crystal & space group & system & functional & volume [Å³/atom] & measured \\
\hline
Sr4Sb2Se & I4/mmm, #139 & - & AM05 & 38.1 & - \\
ordered SrSn0.75Si0.25 & Pmm2, #25 & - & GGA-PBEsol & 32.0 & - \\
Hf6VSb2 & P-62m, #189 & - & MACE-MPA-0 (machine-learned potential) & 21.2 & - \\
Pt2Al3 & P63/mmc, #194 & at 3 GPa & r²SCAN & 16.6 & - \\
C28H22O2S4 & P21/c & at 2 GPa & rVV10 & 9.5 & C28H22O2S4 (P21/c) at ambient pressure: volume 10.96 Å³/atom (173 K, diffraction) \\
Ba4Co & Pm-3m, #221 & - & GGA-PBEsol & 42.8 & - \\
Sn2PtS6 & C2/m & -1.5% biaxial strain in the (001) plane & rev-vdW-DF2 & 21.1 & - \\
C2Cl4N3P & Cmcm, #63 & at 2 GPa & PET-MAD-S 1.6+D3(BJ) (machine-learned potential) & 17.3 & - \\
SnCd2S2Se & I4mm, #107 & (110)-plane biaxial strain: +0.75% & GGA-PBEsol & 22.1 & - \\
LiLuNiSi & F-43m, #216 & - & HSE & 14.3 & - \\
ZrNi4In & F-43m, #216 & - & GGA-PBEsol & 13.3 & - \\
MgY2Ni9 & R3m, #160 & (10-10)-plane biaxial strain: -1.5% & SevenNet-0 (machine-learned potential) & 13.7 & - \\
AgAuS2 & C2/m, #12 & - & r2SCAN+D3(BJ) & 20.0 & - \\
InNiSb & F-43m, #216 & - & r²SCAN & 20.1 & - \\
UCr4C4 & I4/m, #87 & - & HSE & 10.1 & - \\
Lu3O4At & P4/mmm, #123 & - & r²SCAN & 17.5 & - \\